Within r2SCAN, K$_3$VO$_4$ (potassium vanadium oxide) (space group P2$_1$3, no. 198) is found to have a formation enthalpy of -2.35 eV/atom. Li$_2$ZrCl$_6$ (lithium zirconium chloride) (space group R$\bar{3}$, no. 148) was studied in r2SCAN+rVV10, where its formation enthalpy equals -2.17 eV/atom. Within r2SCAN+rVV10, AlI$_4$TeTl$_3$ (space group P1, no. 1) is found to have a formation enthalpy of -0.63 eV/atom. Sc2Ni3Sn2 (space group R3m) was studied in r2SCAN, where its formation enthalpy equals -0.61 eV/atom. Within r2SCAN+rVV10, Cu2ZrBr6 (space group C2) is found to have a formation enthalpy of -1.01 eV/atom. Within r2SCAN, AgCuO$_2$ (silver copper oxide) (space group P6$_3$/mmc, no. 194) (no spin) is found to have a formation enthalpy of -0.41 eV/atom. Within r2SCAN, CaLuPd$_2$ intermetallic (space group P4/mmm, no. 123) is found to have a formation enthalpy of -0.82 eV/atom. BaRh$_2$B$_2$ (barium rhodium boride) (space group I4/mmm, no. 139) was studied in r2SCAN+rVV10, where its formation enthalpy equals -0.56 eV/atom. BrO$_4$WY (space group C2/m, no. 12) was studied in r2SCAN, where its formation enthalpy equals -2.74 eV/atom. Experiment gives Ga2S3 (Cc) a formation enthalpy of -516 kJ/mol (298 K, thermochemical tables). Within r2SCAN+rVV10, monoclinic Ga2S3 (space group Cc) is found to have a formation enthalpy of -0.82 eV/atom. Experimentally, Cs2ZrBr6 (Fm-3m) has a formation enthalpy of -1665 kJ/mol, or -1.917 eV/atom (298 K). Within rev-vdW-DF2, vacancy-ordered double perovskite Cs2ZrBr6 (space group Fm-3m) is found to have a formation enthalpy of -1.73 eV/atom. defect chalcopyrite Al$_2$Te$_4$Zn was studied in PBEsol, where its formation enthalpy equals -0.41 eV/atom. Within r2SCAN+rVV10, Ag$_3$NbS$_4$ (silver niobium sulfide) (space group P$\bar{4}$3m, no. 215) is found to have a formation enthalpy of -0.51 eV/atom. Within PBEsol, MgIrGe (space group Pnma) is found to have a formation enthalpy of -0.49 eV/atom. Within r2SCAN, CuEuFSe (space group P4/nmm, no. 129) is found to have a formation enthalpy of -2.20 eV/atom. When KI (Fm-3m) is measured, the formation enthalpy is -327.65 kJ/mol (298 K). Within r2SCAN+rVV10, KI (potassium iodide) (space group P6$_3$/mmc, no. 194) is found to have a formation enthalpy of -1.66 eV/atom. Within r2SCAN, BBa$_3$N$_3$ (space group P4/mmm, no. 123) is found to have a formation enthalpy of -1.00 eV/atom. YbPdSb (space group Pnma) was studied in r2SCAN, where its formation enthalpy equals -1.07 eV/atom. Ac2PtAs (space group P4/mmm) was studied in r2SCAN, where its formation enthalpy equals -1.40 eV/atom. TcRh (space group P-6m2) was studied in r2SCAN+rVV10, where its formation enthalpy equals -0.13 eV/atom. Ca$_2$Li$_4$MgN$_6$Si$_2$ (space group C2/m, no. 12) was studied in r2SCAN, where its formation enthalpy equals -1.14 eV/atom. LaYAl2O6 (space group Imm2) was studied in r2SCAN, where its formation enthalpy equals -3.60 eV/atom. LiPd$_2$Pb intermetallic (space group Fm$\bar{3}$m, no. 225) was studied in PBE, where its formation enthalpy equals -0.41 eV/atom. MgPtAl (space group Pnma) was studied in r2SCAN, where its formation enthalpy equals -0.93 eV/atom. CsTaSe$_3$ (cesium tantalum selenide) (space group P6$_3$/mmc, no. 194) was studied in PBE, where its formation enthalpy equals -0.99 eV/atom. AsBaSe$_3$ (space group P2$_1$/c, no. 14) was studied in r2SCAN+rVV10, where its formation enthalpy equals -1.05 eV/atom. Within r2SCAN+rVV10, B$_2$HfO$_6$Sr (space group R$\bar{3}$, no. 148) is found to have a formation enthalpy of -3.24 eV/atom. Within r2SCAN+rVV10, YAg3Cl6 (space group R-3) is found to have a formation enthalpy of -1.46 eV/atom. Sr5Br8Cl2 (space group P4/n) was studied in r2SCAN+rVV10, where its formation enthalpy equals -2.54 eV/atom. Within r2SCAN, LuCuGa3 (space group Cccm) is found to have a formation enthalpy of -0.43 eV/atom. Rb2PdF6 (space group Fm-3m) was studied in r2SCAN, where its formation enthalpy equals -2.34 eV/atom. SrPtCd intermetallic (space group Pnma, no. 62) was studied in PBE, where its formation enthalpy equals -0.68 eV/atom.